[revPBE+D3] AlCaSiN3 in Cc: atomic volume = 11.6 A^3/atom
[B3LYP] NdB4 in P4/mbm: atomic volume = 10.9 A^3/atom [experimental value: volume = 10.56 Å³/atom (diffraction)]
[PET-OMat (a learned potential that was trained on PBE), at its own relaxed structure and not DFT's] spinel Co3S4: atomic volume = 14.3 A^3/atom [experimental value: volume = 14.84 Å³/atom (diffraction)]
[DFT-PBEsol] NaCl-type NdN: atomic volume = 16.6 A^3/atom [experimental value: volume = 16.87 Å³/atom (diffraction)]
[DFT-r2SCAN] Sr2AlNbO6 in Fm-3m: atomic volume = 11.8 A^3/atom
[BEEF-vdW] Be4Si2O7(OH)2 in Cmc21: atomic volume = 9.3 A^3/atom [experimental value: volume = 8.94 Å³/atom (diffraction)]
[revPBE+D3] C49 ZrSi2: atomic volume = 15.8 A^3/atom [experimental value: volume = 16.79 Å³/atom (diffraction)]
[HSE06+D3] YCd4O10B3 in Cm: atomic volume = 11.7 A^3/atom [experimental value: volume = 11.94 Å³/atom (293 K, diffraction)]
[vdW-DF3-opt2] VRu2Ge in Fm-3m: atomic volume = 13.4 A^3/atom
[DFT-r2SCAN] K4GeP4S12 in C2/c: atomic volume = 26.8 A^3/atom [experimental value: volume = 25.91 Å³/atom (293 K, diffraction)]
[r²SCAN+D4] α-As: atomic volume = 22.1 A^3/atom [experimental value: volume = 21.52 Å³/atom (299 K, diffraction)]
[rev-vdW-DF2] ThOTe in P4/nmm: atomic volume = 21.6 A^3/atom [experimental value: volume = 21.27 Å³/atom (100 K, diffraction)]
[optB86b-vdW] Re4Si7 in Cm: atomic volume = 13.8 A^3/atom
[r²SCAN+D3] scheelite ZrGeO4: atomic volume = 10.4 A^3/atom [experimental value: volume = 10.41 Å³/atom (diffraction)]
[AM05] α-Fe2O3 in R-3c: atomic volume = 9.6 A^3/atom [experimental value: volume = 10.04 Å³/atom (diffraction)]
[OFR2] B20 AlPt: atomic volume = 14.4 A^3/atom
[DFT-HSE06] K3Mo10O30 in C2/m: atomic volume = 14.5 A^3/atom [experimental value: volume = 14.08 Å³/atom (diffraction)]
[DFT-r2SCAN] ZnBaP2O7 in P-1: atomic volume = 13.1 A^3/atom [experimental value: volume = 13.01 Å³/atom (diffraction)]
[vdW-DF3-opt2] chalcopyrite LiInTe2 in I-42d: atomic volume = 33.2 A^3/atom
[LAK] antifluorite K2Te: atomic volume = 45.6 A^3/atom [experimental value: volume = 45.15 Å³/atom (diffraction)]
[SCAN] PtPb in P63/mmc: atomic volume = 21.9 A^3/atom [experimental value: volume = 21.49 Å³/atom (diffraction)]
[DFT-PBE] phenakite (Be2SiO4): atomic volume = 9.1 A^3/atom [experimental value: volume = 8.85 Å³/atom (diffraction)]
[vdW-DF2] fct PtFe: atomic volume = 15.3 A^3/atom [experimental value: volume = 13.70 Å³/atom (diffraction)]
[revPBE] ZnCs2Ge3S8 in P21/c (remark: it relaxed far from the starting structure): atomic volume = 33.9 A^3/atom [experimental value: volume = 27.55 Å³/atom (293 K, diffraction)]